Q: What does DFT-LDA give for nickel (Fm3̄m, #225) (no spin) (remark: doubtful: it includes the strain energy of another functional's geometry)?
A: The relative energy E_rel (FM-initialized state taken as zero) is 37.13 meV per Ni atom.

Q: What does PBE+U give for Eu₂GeP₂ (Ibam, #72)?
A: The largest on-site spin moment is 6.750 μ_B.

Q: What does DFT-LDA give for Sr₂HfPbO₆ (I4/m, #87)?
A: The cell volume per atom is 13.6 A^3/atom.

Q: What does SevenNet-l3i5 (machine-learned potential) give for Al₄NAs₃ (Amm2, #38)?
A: The enthalpy of formation is -0.48 eV atom⁻¹.

Task: estimate the DFT (PBE) result for Ta₂Nb₂MoC₅ (Imm2, #44).
Answer: cell volume per atom 11.1 A^3/atom

Q: What does HSE06@PBE give for BaCd₂P₂ (P3̄m1, #164) (-2.4% biaxial strain in the (0001) plane, other dimensions held)?
A: The calculated electronic band gap is 1.50 eV.
Experimentally, unstrained BaCd2P2 (P-3m1) has a band gap of 1.46 eV (powder, photoluminescence).

Q: What does DFT (PBE) give for rutile FeF2 (P42/mnm)?
A: The largest on-site spin moment is 3.285 μ_B.
In the lab, FeF2 (P42/mnm) shows an ordered moment of 4.05 μB (for Fe, at a low temperature).

Q: What does MACE-MPA-0 (machine-learned potential) give for zirconium(IV) oxide (Pbcn, #60) (remark: without LO-TO splitting)?
A: The highest Γ-point phonon frequency is 708 cm-1.
Experimentally, ZrO2 (monoclinic, P21/c) has a highest zone-centre phonon of 757 cm⁻¹ (highest Raman-active mode, Raman spectroscopy).

Task: estimate the DFT (PBE) result for Ti₂MnCo (P4/mmm, #123).
Answer: density of states N(E) averaged over approximately E_F ± 0.2 eV 0.453 states/eV per atom and mean Fermi velocity ⟨v_F⟩ 2.606 10⁵ m/s

Q: What does rev-vdW-DF2 give for Mg3H4O5 (P-3m1) (-2% uniaxial strain along [1-100])?
A: The electron band mass is 0.44 m₀.

Task: estimate the PET-OMat-S+D3(BJ) (machine-learned potential) result for hexagonal La2O3 (P-3m1) (-1.6% biaxial strain in the (0001) plane).
Answer: lowest optical phonon frequency at Γ (imaginary shown as negative) 100.7 cm-1

Q: What does DFT (PBEsol) give for L12 PdCu₃ (Pm3̄m, #221) (+1% biaxial strain in the (001) plane)?
A: The lowest optical phonon frequency at Γ (imaginary shown as negative) is 149.0 cm-1.

Q: What does GFN1-xTB (tight binding) give for copper (Fm3̄m, #225) (+1.6% uniaxial strain along [111])?
A: The energy relative to the unstrained structure is 0.268 meV per atom and the σ_uniaxial (tensile > 0) is 0.675 GPa.

Task: estimate the DFT (PBE) result for a two-dimensional (2D) nanosheet of GeSSe (on the lattice of SnSSe).
Answer: IP 6.25 eV

Task: estimate the DFT (PBE) result for a two-dimensional (2D) nanosheet of tin(IV) oxide (-1% uniaxial strain in its plane, at right angles to a shortest lattice vector).
Answer: electron affinity χ 5.73 eV

Q: What does DFT (PBEsol) give for ZrSiC₂ (P6₃mc, #186)?
A: The electron band mass is 0.46 m₀.

Q: What does DFT (PBEsol) give for CsPbBr₂I (Imma, #74) (C2/m order)?
A: The cell volume per atom is 43.1 A^3/atom.

Task: estimate the SevenNet-l3i5 (machine-learned potential) result for siderite (FeCO3) (R-3c) (-0.8% biaxial strain in the (0001) plane).
Answer: cell volume per atom 10.1 A^3/atom
When unstrained FeCO3 (R-3c) is measured, the volume is 9.76 Å³/atom (diffraction).

Task: estimate the DFT-LDA result for CdHg₂Te₃ (Imm2, #44) (+2.4% biaxial strain in the (001) plane).
Answer: energy relative to the unstrained structure 4.669 meV per atom and average in-plane stress (tensile positive) 0.922 GPa

Task: estimate the PBE+D3(BJ) result for Ti₂CS₂ (I4/mmm, #139) (-1% biaxial strain in the (001) plane).
Answer: cell volume per atom 16.4 A^3/atom

Task: estimate the HSEsol result for Sb₂TiAlO₆ (Pmm2, #25) (at 7.5 GPa).
Answer: calculated electronic band gap 0.00 eV

Q: What does DFT (PBE) give for cubic BaFeO3 (Pm-3m) (+1% biaxial strain in the (001) plane, other dimensions held)?
A: The density of states N(E) averaged over approximately E_F ± 0.2 eV is 0.230 states/eV per atom, the degree of spin polarisation around E_F is -20.49 %, the largest on-site spin moment is 2.872 μ_B, the energy relative to the unstrained structure is 2.278 meV per atom and the average in-plane stress (tensile positive) is 2.856 GPa.

Q: What does rev-vdW-DF2 give for Sc₂Ge₂Te₅ (P3̄m1, #164) (+1% uniaxial strain along [11-20]) (remark: doubtful)?
A: The electron band mass is 0.46 m₀.

Task: estimate the PET-MAD-S 1.6 (machine-learned potential) result for zinc-blende tin monocarbide (-1.6% uniaxial strain along [110]).
Answer: energy relative to the unstrained structure 2.951 meV per atom and σ_uniaxial (tensile > 0) -3.674 GPa

Task: estimate the MACE-MPA-0 (machine-learned potential) result for half-Heusler IrMnSb (+0.75% biaxial strain in the (111) plane).
Answer: cell volume per atom 19.2 A^3/atom

Task: estimate the rVV10 result for zirconium(IV) telluride (P6₃/mmc, #194).
Answer: total density of states (TDOS) at E_F 0.305 states/eV per atom, arithmetic mean of the Voigt and Reuss shear moduli 11.72 GPa, modulus of elasticity (Hill average) 31.27 GPa, ΔE vs. 1T structure 114.0 meV per atom and Poisson's ratio from the Hill-averaged bulk and shear moduli 0.334

Q: What does MACE-MPA-0 (machine-learned potential) give for GaAl3Sb4 (I212121)?
A: The enthalpy of formation is -0.17 eV atom⁻¹.

Q: What does DFT-LDA give for TiSn₂Se₆ (C2/m, #12) (-1.5% uniaxial strain along [010])?
A: The density of states N(E) averaged over approximately E_F ± 0.2 eV is 0.324 states/eV per atom.

Q: What does HSE06@PBE give for NaPSeTe (P3m1, #156) (on the lattice of NaAsSeTe)?
A: The calculated electronic band gap is 0.35 eV.

Q: What does DFT (PBE) give for ordered YSc₀.₅In₀.₅N₂ (Pmmm, #47)?
A: The enthalpy of formation is -1.21 eV atom⁻¹.

Q: What does GLLB-SC give for CdMgTe2 (P3m1) (+1.6% biaxial strain in the (0001) plane)?
A: The electron band mass is 0.14 m₀.

Q: What does DFT-LDA give for a two-dimensional (2D) nanosheet of niobium(IV) selenide (+1.5% biaxial strain in its plane)?
A: The density of states N(E) averaged over approximately E_F ± 0.2 eV is 0.881 states/eV per atom, the energy relative to the unstrained structure is 5.178 meV per atom and the mean in-plane 2D stress (positive = tensile) is 1.863 N/m.